First-principles data

We ran PET-OMat-S (machine-learned potential) on Ta2TiC2 (R-3m) and found that its compression modulus is 236 GPa.
We ran DFT (PBEsol) on Hg2AsI (R3m) (+0.8% biaxial strain in the (0001) plane) and found that its calculated E_gap is 0.00 eV.
We ran DFT (PBE) on Hf3W3CN5 (P3m1) and found that its crystallographic density D_x is 14.65 g/cm³, its mean nearest-neighbor separation is 2.196 Å, its cell length a is 3.145 Å, its lattice constant c is 15.47 Å and its mean W-site bond distance (CN = 6) is 2.210 Å.
When CuAlTi2O6 (R3) (+2.4% (0001) biaxial strain) is calculated with r2SCAN meta-GGA, the elastic strain energy is 15.84 meV atom⁻¹ and the mean in-plane stress σ_∥ (positive = tensile) is 10.59 GPa.
When SnSi3O8 (C2/m) (at 3 GPa) is calculated with DFT (PBEsol), the CBM effective mass is 0.38 m0.
When Ga3N2As (P3m1) is calculated with DFT (PBEsol), the electronic DOS in a window of about ±0.4 eV centered on the Fermi energy is 0.125 states/eV per atom.
We ran DFT (PBEsol) on V5B2Si (I4/mcm) (-2% (001) biaxial strain) and found that its volume per atom is 10.7 Å³/atom. In the lab, unstrained V5B2Si (I4/mcm) shows a volume of 11.38 Å³/atom (diffraction).
We ran MACE-MPA-0 (machine-learned potential) on HfO2 (P4_2/nmc) and found that its ΔE vs. fluorite phase is -26.18 meV atom⁻¹.
When GeSiN2O (Cc) (biaxially strained by +3% in the (001) plane, cell otherwise fixed) is calculated with PET-OMAD-S (machine-learned potential), the elastic strain energy is 19.33 meV atom⁻¹ and the mean in-plane stress σ_∥ (positive = tensile) is 8.053 GPa.
When ZrTiNb4N6 (C2) (+0.8% biaxial strain in the (001) plane) is calculated with DFT (PBEsol), the electronic DOS in a window of about ±0.4 eV centered on the Fermi energy is 0.410 states/eV per atom, the elastic strain energy is 1.933 meV atom⁻¹ and the mean in-plane stress σ_∥ (positive = tensile) is 3.608 GPa.
We ran WC on a 2D sheet of Pb2SSe (remark: doubtful) and found that its ionisation energy is 4.40 eV.
We ran PBE+rVV10L on Zr2CSi (R-3m) (under 2 GPa) and found that its volume per atom is 15.9 Å³/atom.
We ran DFT (PBE) on Ga3InO6 (R3) (remark: doubtful: it includes the strain energy of another functional's geometry) and found that its heat of formation is -1.66 eV atom⁻¹.
We ran SevenNet-0 (machine-learned potential) on SnTeO4 (Cmmm) and found that its lowest Γ-point phonon frequency excluding acoustic modes (imaginary reported as negative) is -127.8 1/cm.
We ran r2SCAN meta-GGA on La4AgCrO8 (Cmmm) and found that its largest atomic spin magnetic moment is 2.790 Bohr magnetons.
When Fe2CoPt (Amm2) (+1.5% uniaxial strain along [001]) is calculated with EAM (force field), the volume per atom is 11.9 Å³/atom.